First-principles data

With DFT (r2SCAN), we obtain for AlV2 (Fmmm) an E_f of -0.19 eV/atom. Calculations on MgCaGe (P-62m) (+1.6% uniaxial strain along [0001]) with PBE0 (remark: doubtful: the run may have ended in a false, metastable or unconverged electronic or spin state) yield a computed minimum vertical band gap of 0.295 eV and a median ħω of optical transitions of 2.593 eV. Calculations on CuPt-ordered InAs0.5Sb0.5 (at 6 GPa) with rMS-RPBEl yield a computed energy band gap of 0.00 eV. When InAs0.5Sb0.5 (alloy, zinc blende, F-43m) is measured, the band gap is 0.11 eV (film, 5 K, magneto-infrared transmission). Calculations on RhYH6 (R-3m) (-3% uniaxial strain along [0001]) with DFT (LDA) yield a computed energy band gap of 0.94 eV. With r²SCAN+D3(BJ), we obtain for C9H7As3 (P-1) a cell length a of 4.170 Å, a cell parameter along the b axis of 9.613 Å, a c lattice constant of 13.54 Å, a density ρ of 2.154 g/cm³, a ⟨d_NN⟩ of 1.255 Å and a shortest H nearest-neighbour distance of 1.081 Å. Calculations on ordered K0.2Na0.8Cl (Immm) with hybrid DFT (HSE06) yield an E_f of -1.95 eV/atom. Calculations on SrSi2-type BaSi2 with evGW@r²SCAN (remark: doubtful) yield a computed energy band gap of 0.33 eV. Measurements on BaSi2 (Pnma) find a band gap of 1.24 eV (diffuse reflectance). With hybrid DFT (HSE06), we obtain for NaLiCuF6 (P-31c) a total magnetic moment per atom of 0.11 μB/atom.